Calculated properties

Formula, Symmetry, System, Functional, Mean atomic volume [Å³ per atom], lab value
LiBH4, Fdd2, -, HSE06, 9.4, -
3R-tantalum carbosulfide, -, -, r2SCAN, 16.6, -
Ag1 Cl6 Cs1 Si1, P2₁, -, r2SCAN, 30.0, -
Ac1 Al2 Mn2, I4/mmm, -, r2SCAN, 22.4, -
Ga1 P3 Sr3, Cmce, -, r2SCAN+rVV10, 26.4, "volume = 26.57 Å³/atom (200 K, diffraction)"
CsSrVO4, P21/m, -, PBE, 21.0, -
F2 Hg4 S1, Pnn2, -, r2SCAN+D4, 20.9, -
tantalum dioxyfluoride, P2₁/c, -, r2SCAN+rVV10, 12.2, -
cubic Laves phase CaIr₂, -, -, r2SCAN, 17.8, -
manganese selenite, P-31m, -, r2SCAN+U, 19.3, "MnSeO3 (P21/c): volume = 14.35 Å³/atom (293 K, diffraction)"
Fe1 I1 Na2 O6, P2₁/c, -, HSE06, 10.9, -
Al1 Cu1 Te4 Zn2, I-4, -, r2SCAN, 28.0, -
LiGaSeS, P21/c, -, PBE, 22.8, -
F5 Fe1 K2, P4/mmm, -, r2SCAN+U, 17.3, "F5 Fe1 K2 (C2/m): volume = 15.10 Å³/atom (296 K, diffraction)"
Sr2NiIrO6, I4/m, -, r2SCAN, 12.1, -
silver metaphosphate, R3, -, PBE, 23.9, AgPO3 (P21/c): volume = 13.11 Å³/atom (diffraction)
Th3Ir3Pd2, Cmcm, -, r2SCAN, 21.0, -
Cs2 O9 Os2, P1, spin polarization neglected, r2SCAN, 19.5, -
Hf1 Ni2 O4, I4₁/a, -, r2SCAN, 9.6, -
Ag2 Ba1 Ge1 S4, I-42m, -, HSE06, 24.0, volume = 23.36 Å³/atom (diffraction)
CsTlLu2Se4, P2/m, -, HSEsol, 29.1, -
lithium hexafluoroplumbate, P-31m, -, HSE06, 11.4, -
Cs1 H2 Na1, Cmcm, -, r2SCAN, 23.8, -
K1 N2 V1, I-42d, -, PBE, 16.4, -